crystal & space group & system & theory & remark & result & measured \\
\hline
monoclinic BaCaTaN$_3$ (barium calcium tantalum nitride) & C2/c, No. 15 & - & DFT (r2SCAN) & - & E$_f$ -1.41 eV per atom & - \\
Fe3Co3Ni2 & P4mm & - & DFT (r2SCAN) & - & mean atomic volume 11.2 Å3/atom & - \\
hexagonal CdI (cadmium iodide) & P6$_3$/mmc, No. 194 & temperature: 300 & derived from AMSET without the carriers' screening of phonons (r2SCAN's bands fitted to HSE06's, with spin-orbit coupling), and from the phonons' Boltzmann equation (r2SCAN+rVV10) & - & p-type zT_max at 600 K with κ$_{lat}$ extrapolated from 300 K 0.4 & - \\
(110)-oriented tetragonal intermetallic LuY$_2$Au$_6$ surface & I4/mmm, No. 139 & - & DFT (r2SCAN) & - & work function Φ 3.80 eV & - \\
monoclinic CdZnSb$_2$ (cadmium zinc antimonide) & P2$_1$/c, No. 14 & - & strained cells' stresses (r2SCAN) & - & longitudinal elastic constant supplied to AMSET 86 GPa & - \\
CaB$_2$O$_4$-I & - & - & DFT (r2SCAN) & - & mean atomic volume 11.0 Å3/atom & volume 10.98 Å³/atom (diffraction) \\
Lu2CrTh3O12 & Cm & - & hybrid DFT (HSE06) & - & calculated energy band gap 2.66 eV & - \\
monoclinic NiPtO$_4$ (nickel platinum oxide) & P2/m, No. 10 & temperature: 300 & Boltzmann equation in PET-MAD, on a structure that the potential relaxed and DFT didn't & - & average κ$_L$ at 300 K (MLIP, BTE) 37.19 W/m-K; largest principal value of the lattice thermal conductivity tensor at 300 K (machine learning interatomic potential, phonon BTE) 55.65 W/m-K; κ$_L$ along the lowest-κ direction at 300 K (MLIP, BTE) 24.02 W/m-K; lattice thermal conductivity anisotropy ratio κ$_{max}$/κ$_{min}$ at 300 K (BTE, machine-learned potential) 2.32; MLIP-BTE average κ$_{lat}$ at 300 K with no isotope scattering 37.82 W/m-K; mean frequency-normalised phonon linewidth at 300 K from MLIP-based Boltzmann transport 0.71 % & - \\
cubic Pd$_5$Cu$_5$B$_2$ (palladium copper boride) & F$\bar{4}$3m, No. 216 & - & DFT (r2SCAN) & - & median-to-maximum ratio of the plasma frequencies along the three principal axes 1; flat-surface solar absorptance 36 %; visible light transmission (VLT) at 10 nm film thickness 24 %; −Re(ε)/Im(ε) at a wavelength of 532 nm 0.33; R(532 nm) 58 %; 532 nm reflectivity contrast between light polarizations 0 points & - \\
rhombohedral Na$_2$YScSe$_4$ (sodium yttrium scandium selenide) & R$\bar{3}$m, No. 166 & (01$\bar{1}$5) slab & DFT (r2SCAN) & - & surface energy per unit area 0.52 J m⁻² & - \\
orthorhombic CrO$_3$ (chromium oxide) & Pnma, No. 62 & - & r2SCAN+rVV10 & - & crystallographic density D$_x$ 3.27 g/cc; cohesive energy per atom 4.69 eV per atom & CrO3 (Ama2): cohesive energy 4.4919 eV per atom (298.15 K, atomisation enthalpy at 298 K); CrO3 (orthorhombic, Ama2): density 2.81 g/cm³ \\
cubic LiBeN (lithium beryllium nitride) & F$\bar{4}$3m, No. 216 & temperature: 300 & Boltzmann equation in PET-MAD, on a structure that the potential relaxed and DFT didn't & - & fractional contribution of the wave-like channel to κ$_{ph}$ at T = 300 K from the BTE using a machine-learning potential (MLP) 4.51 %; proportion of heat-carrying phonon scattering due to 4-phonon interactions at 300 K (Peierls-Boltzmann equation, machine-learning force field) 9.5 %; mean free path above which phonons carry half of the heat at 300 K (Boltzmann transport, machine-learned potential) 14.0 nm; a-axis lattice thermal conductivity at 300 K (BTE, machine-learned potential) 19.51 W/m-K; lattice thermal conductivity along the b axis at 300 K from the Boltzmann transport equation with a machine-learning potential 19.51 W/m-K; c-axis κ$_{lat}$ at 300 K from Boltzmann transport with a machine-learned force field 19.51 W/m-K & - \\
rhombohedral MnCN$_2$ & R$\bar{3}$m, No. 166 & temperature: 300 & Boltzmann equation in r2SCAN & without scattering by spins & average lattice thermal conductivity at 300 K (r2SCAN) 9.4 W/m-K; r2SCAN BTE phonon thermal conductivity κ$_{ph}$ in the direction of poorest heat conduction at 300 K 8.34 W/m-K; highest-to-lowest directional ratio of lattice thermal conductivity κ$_l$ at 300 K obtained by solving the BTE with r2SCAN force constants 1.37 & - \\
tetragonal Ag$_7$TlSe (silver thallium selenide) & P4/nmm, No. 129 & - & DFT (r2SCAN) & - & ρ(300 K) 13.9 μΩ·cm & - \\
suanite (Mg$_2$B$_2$O$_5$) & - & - & DFT (r2SCAN) & - & crystallographic density D$_x$ 2.92 g/cc; signed distance to the hull of all other phases (positive above) -17 meV atom⁻¹; cohesive energy per atom 6.18 eV per atom & density 2.91 g/cm³ (suanite, measured specific gravity) \\
La2BiGaO6 & Cmc21 & temperature: 300 & Boltzmann equation in PET-MAD, on a structure that the potential relaxed and DFT didn't & - & largest principal value of the lattice thermal conductivity tensor at 300 K (machine learning interatomic potential, phonon BTE) 2.08 W/m-K; lattice thermal conductivity anisotropy ratio κ$_{max}$/κ$_{min}$ at 300 K (BTE, machine-learned potential) 1.65; mean frequency-normalised phonon linewidth at 300 K from MLIP-based Boltzmann transport 4.55 % & - \\
monoclinic BaAl$_2$Sb$_4$ (barium aluminum antimonide) & C2/m, No. 12 & (100) slab & r2SCAN+rVV10 & - & ionization potential 2.79 eV & - \\
tetragonal CdAs$_2$ (cadmium arsenide) & I4$_1$22, No. 98 & (100) slab & DFT (r2SCAN) & - & surface energy per unit area 0.54 J m⁻² & - \\
rhombohedral SrSi(BO$_3$)$_2$ & R$\bar{3}$, No. 148 & - & r2SCAN, of the electrons alone, at long wavelengths & - & Δn 0.082; index of refraction 1.708 & - \\
rhombohedral Mn$_6$TeO$_{12}$ & R$\bar{3}$, No. 148 & - & hybrid DFT (HSE06) & - & net spin moment 0.00 μ_B/atom & - \\
tetragonal Mo5Si3 & I4/mcm & spin-orbit: if heavy & r2SCAN with the coupling to phonons & - & r2SCAN electronic specific heat coefficient γ, including any spin-orbit correction 13.48 mJ/(mol K²) & - \\
orthorhombic TaW$_2$B (tantalum tungsten boride) & Cmcm, No. 63 & - & DFT (r2SCAN) & - & net spin moment 0.00 μ_B/atom & - \\
(01$\bar{1}$3)-oriented trigonal Cs$_3$H$_2$I surface & P$\bar{3}$m1, No. 164 & - & r2SCAN+rVV10 & - & surface energy per unit area 0.18 J m⁻² & - \\
tetragonal CuAlGeSiAs$_4$ & I$\bar{4}$, No. 82 & wavelength: 193 & HSE06 with independent particles & - & α at 193 nm based on the HSE06 electronic structure 173.59 per μm; ion-clamped IPA dielectric constant computed on HSE06 bands 10.97 & - \\